Computed values

1. InGaAl6N8 (Pm): LDA mh* (harmonic average over directions) 0.880 m_e
2. CaPbF4 (R-3m): PBE calculated Eg 4.60 eV
3. Pt (Fm-3m): PBE volume per atom 15.6 Å³/atom [experiment: volume 15.08 Å³/atom (diffraction)]
4. potassium magnesium antimonide (KMgSb) (P4/nmm, #129), under biaxial strain of -4.5% in the (001) plane: LDA (remark: without LO-TO splitting) ω_max(Γ) 292 cm-1
5. Cd₂Cl₃I₅Mg₂, 2D sheet, +4% equibiaxial in-plane strain: PBEsol ionization potential 6.39 eV
6. ordered In₀.₅Ga₀.₅S, 2D sheet: LAK (remark: doubtful) ionization potential 6.60 eV
7. As₄Ba₈H₂O (I4/mmm, #139), lattice fixed to that of Ba₈Sb₄OH₂: HSE03 calculated Eg 1.19 eV
8. Rb₄S₄Se (P4̄3m, #215): PBEsol effective mass of electrons 1.87 m_e
9. intermetallic BaCaBi (I4/mmm, #139): PBE (remark: without LO-TO splitting) ω_max(Γ) 160 cm-1
10. sodium silver chloride (NaAgCl₂) (P3̄m1, #164), under biaxial strain of -1.5% in the (0001) plane: PBE (remark: doubtful) mh* (harmonic average over directions) 1.372 m_e
11. SnHfSi2O8 (Imm2): r2SCAN formation energy -2.75 eV atom⁻¹
12. titanium tantalum niobium carbide (TiTa₂NbC₄) (C2/m, #12), -1% strain applied along the [100] axis: PBEsol volume per atom 10.7 Å³/atom
13. cristobalite-type boron arsenate (I4̄, #82): PBEsol bulk modulus K 52 GPa [experiment: bulk modulus 49 GPa (powder, high-pressure X-ray diffraction)]
14. ScTaO₄ (scandium tantalate) (Cmc2₁, #36), under biaxial strain of +1.6% in the (100) plane: PBE cell parameter a 3.712 Å, length of lattice vector b 16.14 Å, lattice constant c 5.342 Å, calculated density 6.013 g/cm3, mean NN distance 1.974 Å, shortest O–neighbor distance in the first coordination shell 1.848 Å
15. lanthanum ruthenium vanadium oxide (La₂RuVO₆) (P4/mmm, #123): r2SCAN (remark: doubtful) density of states N(E) averaged over approximately EF ± 0.2 eV 0.455 states/eV per atom, maximum site-projected spin moment 0.362 Bohr magnetons
16. scandium niobium sulfide (ScNbS₄) (I4̄m2, #119), at a pressure of 3 GPa: PBEsol (remark: doubtful) density of states N(E) averaged over approximately EF ± 0.2 eV 0.183 states/eV per atom
17. S (sulfur) (P3₁21, #152): PBEsol VRH shear modulus G 6.80 GPa, VRH-averaged elastic modulus E 17.09 GPa, single-crystal elastic constant C11 6.93 GPa, single-crystal elastic constant C12 2.58 GPa, single-crystal elastic constant C13 7.04 GPa [experiment: S (Fddd): Young's modulus 19.5 GPa; S (amorphous, glassy): shear modulus 2.1 GPa (273 K)]
18. ordered ZnSe₀.₅Te₀.₅ (P3m1, #156), under biaxial strain of -1.5% in the (112̄0) plane: PBE+D3 volume per atom 26.0 Å³/atom
19. intermetallic FePtPdNi (Pmmm, #47): EAM (force field) (remark: without LO-TO splitting) ω_max(Γ) 254 cm-1
20. C₂SiZr (P3m1, #156): PET-OMAD-S (machine-learned potential) bulk modulus K 162 GPa
21. CN₂Nb₃ (Immm, #71): MACE-MPA-0 (machine-learned potential) volume per atom 11.2 Å³/atom
22. Pb₄S₂SeTe (Pm, #6): r2SCAN+rVV10 (remark: doubtful) effective mass of electrons 0.28 m_e
23. ordered In₀.₅Ga₀.₅Te (P6̄m2, #187): rSCAN (remark: doubtful: it includes the strain energy of another functional's geometry) formation energy -0.44 eV atom⁻¹
24. rock-salt AlP (Fm-3m): PBE volume per atom 16.3 Å³/atom
25. tantalum molybdenum carbide (TaMo₂C₃) (P6̄m2, #187), -1.6% strain applied along the [0001] axis: PBE average strain perpendicular to the loading direction 0.325 %
26. Ge₂N₄Si (P2₁/m, #11), under biaxial strain of +2.4% in the (001) plane: LDA effective mass of electrons 0.34 m_e
27. AlGaNP (Pmm2, #25), under biaxial strain of +1% in the (001) plane: WC (remark: doubtful) density of states N(E) averaged over approximately EF ± 0.2 eV 0.030 states/eV per atom
28. Ga2AlN3 (Cm): PBEsol average of the 4 shortest interatomic distances from the N site 1.930 Å
29. ScLuO3 (P3m1): PBEsol bulk modulus K 171 GPa
30. ScAlSi2O7 (C2), +1.5% biaxial strain in the (100) plane: rigid-ion Morse (force field) elastic strain energy 4.365 meV per atom, average in-plane stress (tensile positive) 4.356 GPa
31. AlGaAsN (I212121): PBEsol effective mass of electrons 0.14 m_e
32. Sb₂S₃ (antimony sulfide), 2D sheet, uniaxially strained by +2.4% along a shortest lattice vector: LDA CBM depth below vacuum 5.33 eV